Calculated properties

HSE06 gives the point defect Hg_Ga (site 3 of 6) in Ga6AlP6As (R3m, No. 160) (substitution level 1/18) a calculated largest eigenvalue gap in the neighborhood of the Fermi level of 1.749 eV and a calculated ε(lowest unoccupied) − ε(highest occupied) of 0.000 eV.
DD-r²SCANH gives the point defect Br_Au[0] in Fr4AuBr3 (Cmmm, No. 65) (32-atom simulation cell) a calculated largest eigenvalue gap in the neighborhood of the Fermi level of 5.175 eV and a calculated ε(lowest unoccupied) − ε(highest occupied) of 5.175 eV.
DD-RSH-CAM predicts that a neutral O vacancy (site 3 of 3) in ScGeNbO6 (P42nm) (36-atom cell) has a calculated largest eigenvalue gap in the neighborhood of the Fermi level of 3.641 eV and a calculated ε(lowest unoccupied) − ε(highest occupied) of 3.641 eV.
SOGGA11 gives the point defect O_i[0] in LiLuS2 (R-3m, No. 166) (28-atom simulation cell) a calculated largest eigenvalue gap in the neighborhood of the Fermi level of 2.090 eV and a calculated ε(lowest unoccupied) − ε(highest occupied) of 2.090 eV.
HSE06 gives Ru substituting for Nb in fergusonite LaNbO4 (C2/c) (1 in 4) (remark: doubtful) a calculated largest eigenvalue gap in the neighborhood of the Fermi level of 1.854 eV. Experiment gives undoped LaNbO4 (monoclinic fergusonite, C2/c) a band gap of 4.35 eV (powder, UV-vis diffuse reflectance).
HSE06 predicts that the point defect Hg_Na in juangodoyite Na2CuC2O6 (substitution level 1/8) (remark: doubtful) has a calculated largest eigenvalue gap in the neighborhood of the Fermi level of 2.692 eV.
RS-DDH predicts that the point defect S_Se[0] (site 2 of 2) in In3Se2S (C2/m, No. 12) (36-atom simulation cell) has a calculated largest eigenvalue gap in the neighborhood of the Fermi level of 1.714 eV and a calculated ε(lowest unoccupied) − ε(highest occupied) of 1.714 eV.
optB88-vdW+U predicts that the point defect Va_Cl[0] (next to 5 Li) in Li5CrCl8 (Cmmm, No. 65) (28-atom simulation cell) has a calculated largest eigenvalue gap in the neighborhood of the Fermi level of 2.090 eV and a calculated ε(lowest unoccupied) − ε(highest occupied) of 0.000 eV.
HSE06 predicts that Cd substituting for Zn (site 3 of 3) in Zn3PBrI2 (Pm) (1 in 12) has a calculated largest eigenvalue gap in the neighborhood of the Fermi level of 2.569 eV and a calculated ε(lowest unoccupied) − ε(highest occupied) of 2.569 eV.
r²SCAN+rVV10 predicts that the point defect Au_Ag in AgAlO2 (P6_3/mmc, No. 194) (substitution level 1/8) has a calculated largest eigenvalue gap in the neighborhood of the Fermi level of 1.565 eV and a calculated ε(lowest unoccupied) − ε(highest occupied) of 1.565 eV. Experimentally, undoped AgAlO2 (Pna21) has a band gap of 2.95 eV (powder).
DSH gives the point defect S_O in delafossite CuGaO2 (R-3m, No. 166) (with 5.56% sulfur) a calculated largest eigenvalue gap in the neighborhood of the Fermi level of 3.057 eV and a calculated ε(lowest unoccupied) − ε(highest occupied) of 3.057 eV. As measured, undoped CuGaO2 (R-3m) has a band gap of 2.55 eV (powder, optical absorption).
r2SCAN predicts that a neutral Br vacancy (site 3 of 3) in Sr4SbBr5 (C2/m) (30-atom cell) (remark: doubtful) has a calculated largest eigenvalue gap in the neighborhood of the Fermi level of 0.771 eV.